formula & space group & system & method & result & experiment \\
\hline
Bi$_4$Sb$_2$STe$_8$ & C2/m, monoclinic & - & r2SCAN+rVV10 & lattice constant a 20.87 Å; lattice constant b 4.309 Å; lattice constant c 14.34 Å; density 7.094 g/cm³; mean distance to the nearest neighbour 3.028 Å; β of the conventional cell 129.3 ° & - \\
In$_2$CTe & R3m, rhombohedral & uniaxially strained by +0.75% along [0001] & PBE & lattice constant a 3.996 Å; lattice constant c 22.21 Å; density 5.989 g/cm³; mean distance to the nearest neighbour 2.391 Å; shortest distance from Te to its first shell of neighbours 2.826 Å; longest distance from Te to its first shell of neighbours 3.222 Å & - \\
AlZr$_4$N$_3$ & P6$_3$/mmc, hexagonal & external pressure of 5 GPa & PBEsol & lattice constant a 3.192 Å; lattice constant c 24.65 Å; density 6.626 g/cm³; mean distance to the nearest neighbour 2.328 Å; shortest distance from Zr to its first shell of neighbours 2.232 Å; longest distance from Zr to its first shell of neighbours 2.282 Å & - \\
AlGa$_2$P$_2$Sb & Imm2, orthorhombic & (001) plane strained biaxially by -0.75% & PBEsol & lattice constant a 3.981 Å; lattice constant b 3.983 Å; lattice constant c 17.15 Å; density 4.278 g/cm³; mean distance to the nearest neighbour 2.418 Å; shortest distance from Ga to its first shell of neighbours 2.385 Å & - \\
Ga$_5$Te$_3$S$_2$ & I4/mmm, tetragonal & external pressure of 2 GPa & PBE+D3(BJ) & lattice constant a 3.930 Å; lattice constant c 27.87 Å; density 6.136 g/cm³; mean distance to the nearest neighbour 2.632 Å; shortest distance from Te to its first shell of neighbours 2.779 Å; longest distance from Te to its first shell of neighbours 2.819 Å & - \\
delta-WN & P-6m2 & +1.5% uniaxial strain along [11-20] & PBE & lattice constant a 2.874 Å; lattice constant c 2.888 Å; density 15.77 g/cm³; mean distance to the nearest neighbour 2.197 Å; shortest distance from W to its first shell of neighbours 2.197 Å; longest distance from W to its first shell of neighbours 2.209 Å & unstrained WN (delta, hexagonal, P-6m2): a = 2.893, c = 2.826 Å; unstrained WN (hexagonal, P-6m2): density = 15940 kg/m³ \\
SnSiGe2 & Pm & +1% uniaxial strain along [001] & PBEsol & lattice constant a 7.129 Å; lattice constant b 4.109 Å; lattice constant c 10.16 Å; density 4.889 g/cm³; mean distance to the nearest neighbour 2.466 Å; shortest distance from Sn to its first shell of neighbours 2.599 Å & - \\
CdPb$_2$As$_2$ & Cmc2$_1$, orthorhombic & - & PBE & lattice constant a 4.442 Å; lattice constant b 16.52 Å; lattice constant c 7.789 Å; density 7.862 g/cm³; mean distance to the nearest neighbour 2.853 Å; shortest distance from Pb to its first shell of neighbours 2.983 Å & - \\
beta-Si$_3$N$_4$ & - & external pressure of 15 GPa & r²SCAN & lattice constant a 7.465 Å; lattice constant c 2.858 Å; density 3.378 g/cm³; mean distance to the nearest neighbour 1.702 Å; shortest distance from Si to its first shell of neighbours 1.700 Å; longest distance from Si to its first shell of neighbours 1.706 Å & Si3N4 (P63/m) at ambient pressure: density = 3.2 g/cm³ (ceramic, hot-pressed, >95% Si3N4); Si3N4 (β, P63/m) at ambient pressure: a = 7.59, c = 2.9 Å \\
InScN$_2$ & R$\bar{3}$m, rhombohedral & - & PBEsol & lattice constant a 3.249 Å; lattice constant c 15.55 Å; density 6.582 g/cm³; mean distance to the nearest neighbour 2.261 Å; shortest distance from In to its first shell of neighbours 2.319 Å; longest distance from In to its first shell of neighbours 2.319 Å & - \\
BaSr2Cr3O9 & P1 & - & PBE+U & lattice constant a 5.642 Å; lattice constant b 5.643 Å; lattice constant c 7.678 Å & - \\
SnSi$_3$O$_8$ & Fmm2, orthorhombic & external pressure of 3 GPa & PBE & lattice constant a 5.449 Å; lattice constant b 13.03 Å; lattice constant c 13.44 Å; density 2.304 g/cm³; mean distance to the nearest neighbour 1.638 Å; shortest distance from O to its first shell of neighbours 1.599 Å & - \\
Al$_2$SiO$_5$ & Pnnm, orthorhombic & - & r²SCAN & lattice constant a 7.783 Å; lattice constant b 7.892 Å; lattice constant c 5.558 Å; density 3.152 g/cm³; mean distance to the nearest neighbour 1.701 Å; shortest distance from Al to another atom 1.814 Å & a = 7.798, b = 7.903, c = 5.557 Å (298 K, diffraction, on the paper's own axes), density = 3.18 g/cm³ (andalusite, specific gravity of mineral) \\
MoHfSi & Pnma, orthorhombic & - & PBEsol & lattice constant a 6.903 Å; lattice constant b 3.455 Å; lattice constant c 8.136 Å; density 10.36 g/cm³; mean distance to the nearest neighbour 2.566 Å & - \\
Nb & - & external pressure of 15 GPa & PBEsol & lattice constant a 3.194 Å; density 9.471 g/cm³; mean distance to the nearest neighbour 2.766 Å; shortest distance from Nb to its first shell of neighbours 2.766 Å; longest distance from Nb to its first shell of neighbours 2.766 Å; change in volume -6.875 % & Nb (bc cubic, Im-3m) at ambient pressure: density = 8.57 g/cm³ (293 K); Nb (body-centred cubic, Im-3m) at ambient pressure: a = 3.3 Å (300 K, X-ray diffraction) \\
Mg$_2$AsI & R3m, rhombohedral & (0001) plane strained biaxially by -3% & PBEsol & lattice constant a 4.287 Å; lattice constant c 22.62 Å; density 3.466 g/cm³; mean distance to the nearest neighbour 2.579 Å; shortest distance from I to its first shell of neighbours 2.913 Å; longest distance from I to its first shell of neighbours 3.327 Å & - \\